Calculated properties

compound; space group; case; functional; remark; bulk modulus [GPa]; expt.
CsCl-type PdLi; -; -; MACE-MPA-0 (machine-learned potential); -; 61; -
orthorhombic ZrMoS2; Pmm2; -; MACE-MPA-0 (machine-learned potential); -; 178; -
trigonal Mg2STe; P3m1; -; PET-MAD-S 1.6+D3(BJ) (machine-learned potential); -; 46; -
molybdomenite (PbSeO3); -; -; r²SCAN+rVV10; -; 56; -
InGaAlN3; P63mc; -; r²SCAN; -; 175; -
rhombohedral Co2Ni2Cu; R3m; -; PET-OMat-S (machine-learned potential); -; 185; -
Ti; P6/mmm; -; PBE; -; 118; bulk modulus = 107 GPa (equation of state from high pressure-temperature diffraction)
Cd4SeSTe2; P2/m; -; PBEsol; -; 65; -
MoCo2; Fd-3m; -; MACE-MPA-0 (machine-learned potential); -; 196; -
monoclinic PbZn3SeSTe2; Cm; -; PBE; -; 36; -
tetragonal Li2HfWO6; P4/m; -; PET-MAD-S 1.6 (machine-learned potential); -; 150; -
monoclinic ScCu2InO4; C2/m; -; MACE-MPA-0 (machine-learned potential); -; 118; -
hexagonal HfNbN2; P-6m2; -; PBEsol; -; 306; -
rhombohedral ScGa2AlO6; R3; -; SevenNet-l3i5 (machine-learned potential); -; 192; -
rhombohedral Cs2Cd2I3Br3; R-3m; -; SevenNet-0 (machine-learned potential); -; 23; -
CaLa2Se4; I-42d; -; PET-MAD-S 1.6 (machine-learned potential); -; 55; -
monoclinic MgCd2ZnTe4; Cm; -; MACE-MPA-0+D3(BJ) (machine-learned potential); -; 42; -
trigonal Se; P3221; -; LDA; -; 39; bulk modulus = 8.3 GPa (298 K)
orthorhombic CoPtFe2; Pmmm; -; EAM (force field); -; 170; -
orthorhombic YCuZn; Imm2; -; PET-OMat-S (machine-learned potential); -; 69; -
tetragonal MgCoTe2; P-4m2; -; revPBE; "not the ground state; doubtful"; 37; -
zinc-blende GaN; F-43m; -; LDA; -; 202; GaN (P63mc): bulk modulus = 210 GPa (isotropic average of measured elastic constants)
B3 MgSe; -; on the lattice of AgSe; SevenNet-0 (machine-learned potential); -; 49; MgSe (Fm-3m): bulk modulus = 62.8 GPa (powder, energy-dispersive X-ray diffraction under pressure)
orthorhombic TiSiO4; Cmmm; -; TPSS; -; 256; -
Na2ZrWS4; P-6m2; -; PET-OMAD-S (machine-learned potential); -; 68; -
monoclinic In3PAsSb; Cm; -; PET-OMat-S (machine-learned potential); -; 46; -
monoclinic ScGaAl2O6; Cm; -; MACE-MPA-0 (machine-learned potential); -; 163; -
hexagonal TaCrN2; P-6; -; MACE-MPA-0 (machine-learned potential); -; 243; -
trigonal In2Ga3AlSb6; P3m1; -; PET-MAD-S 1.6 (machine-learned potential); -; 46; -
cubic Sb2Sn2O7; Fd-3m; -; MACE-MPA-0 (machine-learned potential); -; 149; -
hcp Fe; P6_3/mmc; -; PBEsol; -; 332; Fe (α, Im-3m): bulk modulus = 170 GPa
tetragonal CoVSi2; P4/mmm; -; PET-OMat-S (machine-learned potential); -; 181; -